First-principles data

Ge1 P4 Rb4 S12 [C2/c, no. 15] by B3LYP -> calculated minimum direct band gap 3.63 eV
magnetite (Fe₃O₄) [Fd-3m, no. 227] by revPBE (remark: without LO-TO splitting) -> top zone-centre optical mode 586 cm^-1; vs experiment: highest zone-centre phonon 670 cm⁻¹ (cubic spinel (above Verwey transition), single crystal, 150 K, polarized Raman scattering)